{"formula": "Ta₃VIr₂", "sg": "#42", "xc": "r2SCAN+rVV10", "volume per atom [Å3/atom]": 16.6}
{"formula": "Fe2AlB2", "sg": "Cmmm", "case": "+2.4% biaxial strain in the (001) plane, other dimensions held", "xc": "r2SCAN", "DOS within ~0.2 eV of EF [states/eV per atom]": 0.166, "spin polarization around the Fermi energy [%]": 40.45, "largest single-site spin moment (m_max) [μB]": 1.604, "experimental value": "unstrained Fe2AlB2 (orthorhombic Fe2AlB2 type, Cmmm): ordered moment = 1.4 μB (for Fe, neutron powder diffraction)"}